Computed values

Rb2MnF5 (space group P4/mmm) by rSCAN → maximum site-projected spin moment 3.724 μ_B; vs experiment: ordered moment 3.3 μB (for Mn, neutron powder diffraction)
Mn2O3 (space group R-3), -1% biaxial strain in the (0001) plane by LDA → maximum site-projected spin moment 4.904 μ_B; vs experiment: unstrained Mn2O3 (Pbca): ordered moment 3.3 μB (for Mn, 2 K, neutron powder diffraction)